* SeTe3Zr2 (P3m1, trigonal): PET-MAD-S 1.6 (machine-learned potential) (remark: doubtful: it includes the strain energy of another functional's geometry) formation energy -1.06 eV per atom
* hcp Sc (P63/mmc), +2.25% biaxial strain in the (10-10) plane, other dimensions held: MACE-MPA-0 (machine-learned potential) energy relative to the unstrained cell 7.791 meV/atom, mean in-plane stress, positive in tension 2.219 GPa
* AgNaPbSe4Sn (C2, monoclinic), under 2 GPa pressure: PBE volume 26.9 Å³ per atom
* Cd3Ni4Si3 (Pm, monoclinic), (100) biaxial strain, ε = +1.6%: PBEsol (remark: doubtful) energy relative to the unstrained cell 4.660 meV/atom
* HfO8TiV2 (Pm, monoclinic): PET-OMat-S (machine-learned potential) lowest optical phonon at the zone centre (negative if imaginary) 22.93 cm⁻¹
* F3In4N3 (C2, monoclinic): PET-MAD-S 1.6 (machine-learned potential) bulk modulus 130 GPa
* Co2Ni3Si10 (I4/mmm, tetragonal), (001) biaxial strain, ε = -1.5%: PBEsol volume 12.5 Å³ per atom
* zinc blende SZn, [110] axis strained uniaxially by -0.5%: PET-MAD-S 1.6 (machine-learned potential) volume 19.5 Å³ per atom [lab value: unstrained SZn (F-43m): volume 19.78 Å³/atom (diffraction)]